Computed values

Q: What does HSE06 give for Cu₂HfSe₃ [P2₁/m]?
A: The calculated band gap is 1.1 eV.

Q: What does r2SCAN+U give for Pb₂TiVO₆ [I4mm]?
A: The mean spins with what they induce (V) is 1 μB.

Q: What does r²SCAN give for Ca5Pd6In [Immm]?
A: The reflectance (450 nm) is 47 %, the reflectance (550 nm) is 57 %, the reflectance (633 nm) is 69 % and the reflectance (650 nm) is 70 %.

Task: estimate the HSE06 result for CaMgBr₄ [P2/m].
Answer: calculated band gap 5.2 eV

Q: What does r²SCAN give for NiPd2Cu [Fm-3m]?
A: The mean Bader basin volume (Ni) is 10.8 Å³, the mean Bader basin volume (Pd) is 15.4 Å³ and the mean Bader basin volume (Cu) is 10.8 Å³.

Q: What does r2SCAN+U give for TlCoCl₃ [Pbca]?
A: The hole mass (along b) is 2.1 m_e, the hole mass (along a) is 4.3 m_e and the hole mass (along c) is 14 m_e.

Task: estimate the r2SCAN+rVV10 result for B1 CeSb.
Answer: log moment slope with log volume 0.61 and hydrostatic bulk modulus 51.8 GPa
Experiment gives it a bulk modulus of 71.5 GPa (powder, high-pressure X-ray diffraction).

Q: What does r2SCAN+rVV10 give for SrAg₂Sb₂ [I4/mmm]?
A: The states at the Fermi level per eV per atom of its element (Sr 4d) is 0.39, the states at the Fermi level per eV per atom of its element (Ag 4d) is 0.063, the states at the Fermi level per eV per atom of its element (Sb 5s) is 0.075 and the states at the Fermi level per eV per atom of its element (Sb 5p) is 0.60.